compound & space group & case & theory & remark & result & expt. \\
\hline
Sr2ZrRuO6 & I4/m & +1.5% uniaxial strain along [100] & LDA & - & net magnetic moment 0.20 μB per atom & - \\
CsCl-type HfCo & - & - & r2SCAN & not the ground state & net magnetic moment 0.49 μB per atom & - \\
In$_3$Ga$_2$AlN$_6$ & Cm & - & r2SCAN+D3(BJ) & - & mean electron effective mass 0.13 electron masses & - \\
Ti$_4$NbN$_5$ & C2/m & +2% uniaxial deformation along [100] & WC & - & theoretical band gap 0.00 eV & - \\
BiTeCl & P63mc & - & MACE-MPA-0+D3(BJ) (machine-learned potential) & - & lowest optical phonon at the zone centre (negative if imaginary) 24.15 cm⁻¹ & - \\
rutile-type SiO$_2$ & - & P = 4 GPa & r2SCAN & - & density 4.320 g/cm³; mean distance to the nearest neighbour 1.757 Å; shortest distance from Si to another atom 1.757 Å & SiO2 (stishovite, P42/mnm): density = 4.29 g/cm³ (quenched, zero pressure) \\
Cd4Zn4STe7 & Cm & -2% biaxial strain in the (100) plane & PBE & - & volume 30.8 Å³ per atom & - \\
Tl & P6$_3$/mmc & P = 1.5 GPa & PBE & - & resistivity times mean free path, ρλ (in the basal plane) 12.67 10⁻¹⁶ Ω m²; resistivity times mean free path, ρλ (along c) 8.679 10⁻¹⁶ Ω m² & - \\
Li$_{2}$RbSb & No. 225 & - & PBEsol & - & volume 24.9 Å³ per atom & - \\
In$_3$AsSb$_2$ & I$\bar{4}$m2 & ε$_{biax}$ = +2.25% in the (001) plane & HSE06 & doubtful: the step to a band edge, which was taken from another method's bands, may not hold here & theoretical band gap 0.00 eV & - \\
Fe5Pt3Ni4 & Pm & +2.4% biaxial strain in the (001) plane & PBEsol & - & volume 12.5 Å³ per atom & - \\
GeSi$_2$N$_4$ & Pm & - & PBE & - & mean electron effective mass 0.41 electron masses & - \\
alpha-MgCl$_2$ & R$\bar{3}$m & - & LDA & - & elastic constant C33 34.34 GPa; elastic constant C44 8.21 GPa; Poisson's ratio (Hill average) 0.274 & - \\
B11 TiCu & - & P = 16 GPa & PBE & - & volume 13.1 Å³ per atom & TiCu (P4/nmm) at ambient pressure: volume = 14.22 Å³/atom (diffraction) \\
LaRhSi$_3$ & I4mm & - & RPBE & - & density of states within about 0.2 eV of the Fermi level 0.368 states/eV per atom & - \\
Ga$_2$NCl & - & 2D sheet & PBEsol+D3(BJ) & - & ionization potential 5.76 eV & - \\